Computed values

r2SCAN predicts that the (100) surface of RuPdGe2 [P21] (14.5 Å film) has a workfunction of 4.40 eV.
MACE-MPA-0 (machine-learned potential) predicts that neutral selenium on the mercury site (Se_Hg) in orthorhombic ordered Cd0.5Hg0.5S0.5Se0.5 [Pmm2, orthorhombic] (32-atom cell, from the pure elements) has a formation enthalpy of 1.49 eV.
PBE+D3(BJ) predicts that a neutral tellurium monovacancy (V_Te) (3-fold site) in rhombohedral scandium(III) telluride [R-3m, rhombohedral] (35-atom cell) has a computed widest gap in the density of states around EF of 0.284 eV and a computed energy gap between occupied and unoccupied states of 0.000 eV.
rev-vdW-DF2 predicts that a gallium-for-germanium substitution (Ga_Ge) (next to 3 S) in orthorhombic ordered GeS0.5Se0.5 [Pmn21, orthorhombic] (1 in 16) has a substitutional energy of 0.18 eV.
r2SCAN gives a lead-for-bismuth substitution (Pb_Bi) in cubic Rh2Bi [Fm-3m, cubic] (1 in 8) a cell parameter a of 6.165 Å, a ⟨dNN⟩ (dopant site, 8-fold coordination) of 2.683 Å and a ΔV/V (per-atom volumes) of -0.028 %.
PBEsol predicts that a neutral oxygen monovacancy (V_O) (next to 2 Hf and 1 Sn) in orthorhombic HfSnO4 [Cmmm, orthorhombic] (under -0.75% of biaxial strain in the (001) plane ({001} on the underlying tetragonal axes), 24-atom cell) has a mean outward relaxation of the nearest neighbours around the defect of -0.109 Å and a largest atomic shift in the host crystal of 0.643 Å.
PET-MAD-S 1.6 (machine-learned potential) gives a gallium-for-silicon substitution (Ga_Si) (next to 4 Si) in trigonal ordered Si0.5Ge0.5 [P-3m1, trigonal] (under -1.2% of biaxial strain in the (0001) plane, 1 in 16) a substitutional energy of 0.22 eV.
PBE predicts that K2H4PN [Pm] has a maximum zone-centre phonon frequency ω_max of the modelled cell of 3338 1/cm.
HSE06@PBE gives trigonal ordered Mg0.5Zn0.5O(11-20) [P3m1, trigonal] (6.5 Å film) an E_vac − E_VBM of 7.25 eV.
PBE gives WMo2AlN4 [Cm] a density of states within about 0.2 eV of the Fermi energy of 0.378 states/eV per atom, a VRH shear modulus G of 58.91 GPa and a Young's modulus (Voigt–Reuss–Hill average) of 153.0 GPa.
PBE gives the (001) surface of BaNi2As2 [C2/m] (11.7 Å film) a density of states within about 0.2 eV of the Fermi energy of 0.656 states/eV per atom.
PBEsol predicts that a neutral zirconium monovacancy (V_Zr) in orthorhombic ZrTiN [Cmmm, orthorhombic] (24-atom cell) has a density of states within about 0.4 eV of the Fermi energy of 0.639 states/eV per atom.
HSE06@PBE gives rhombohedral CsLuS2 [R-3m, rhombohedral] a computed energy band gap of 3.07 eV.
HSE06 gives W substituting for Mo in 2H-MoS2 [P63/mmc] (under +0.75% of biaxial strain in the (0001) plane, 1 in 8) a computed widest gap in the density of states around EF of 1.287 eV and a computed energy gap between occupied and unoccupied states of 1.287 eV.
PBE gives monoclinic Ga7AsSb6 [Cm, monoclinic] (remark: doubtful) a density of states within about 0.4 eV of the Fermi energy of 0.051 states/eV per atom.
r2SCAN predicts that a sheet of BiTaS4 [Cm] (1 layer) has a computed energy band gap of 0.00 eV.
PBE gives trigonal HfTi2N3(10-10) [P-3m1, trigonal] (10.7 Å film) an average nearest-neighbor distance ⟨dNN⟩ of 2.061 Å, an extent of the slab's atomic coordinates along the surface normal of 9.477 Å and a minimum nearest-neighbour distance of 1.964 Å.
r2SCAN gives a bismuth-for-cadmium substitution (Bi_Cd) (site 3 of 3) in monoclinic ordered Cd0.6Hg0.4Te [Cm, monoclinic] (1 in 9) (remark: doubtful) a total spin moment per cell of 0.111 μ_B and a largest on-site spin moment of 0.036 μ_B.
PBE gives monoclinic ordered Mg0.25Cd0.25Zn0.5Te(010) [Cm, monoclinic] (6.7 Å film) an E_vac − E_VBM of 5.35 eV.
LDA gives a neutral Cl vacancy in CsKTeCl6 [F-43m] (36-atom cell) (remark: doubtful) a total spin moment per cell of 1 μ_B.
PBE predicts that rutile iridium dioxide(001) (6.4 Å film) has an average nearest-neighbor distance ⟨dNN⟩ of 1.925 Å, an extent of the slab's atomic coordinates along the surface normal of 4.865 Å and a minimum nearest-neighbour distance of 1.899 Å.
GFN1-xTB (tight binding) predicts that monoclinic HfSi2N4 [Pm, monoclinic] has an atomic volume of 12.9 Å³ per atom.
HSE06 gives the (110) surface of half-Heusler TiPtGe [F-43m] (10.5 Å film) an E_vac − E_VBM of 4.47 eV.
r2SCAN+D3(BJ) gives monoclinic Na6ZnGe2(010) [C2/m, monoclinic] (10.4 Å film) (remark: doubtful: it includes the strain energy of another functional's geometry) a specific surface energy of 0.58 J/m^2.
PBEsol predicts that orthorhombic Nb3CN2 [Immm, orthorhombic] has a density of states within about 0.2 eV of the Fermi energy of 0.434 states/eV per atom.
revPBE gives the (10-10) surface of Re2N [P63/mmc] (7.4 Å film) a computed energy band gap of 0.00 eV.
PBE gives rhombohedral MgAg(10-10) [R-3m, rhombohedral] (5.2 Å film) (remark: doubtful: it includes the strain energy of another functional's geometry) a specific surface energy of 0.74 J/m^2.
optB88-vdW gives 4Hb-tantalum diselenide a density of states within about 0.4 eV of the Fermi energy of 0.553 states/eV per atom.
HSEsol predicts that orthorhombic Ga2AlAs2Sb(010) [Imm2, orthorhombic] (4.1 Å film) has a computed energy band gap of 1.79 eV.
RPBE gives the (11-20) surface of Sn2CGe [R3m] (6.0 Å film) an electron affinity χ of 4.07 eV.
PBEsol predicts that trigonal ordered Sc0.5In0.5N [P3m1, trigonal] has a cell parameter a of 3.597 Å, a c-axis lattice parameter of 15.52 Å, a ρ_calc of 5.381 g/cm^3, an average nearest-neighbor distance ⟨dNN⟩ of 2.108 Å and an In–neighbour distance averaged over the 4 closest atoms of 2.166 Å.
r2SCAN predicts that rock-salt tin monoselenide(001) (12.0 Å film) has an E_vac − E_VBM of 4.33 eV. In the lab, SnSe (orthorhombic (GeS-type, Pnma)) shows an ionisation energy of 4.92 eV ((100) face, XPS secondary cut-off).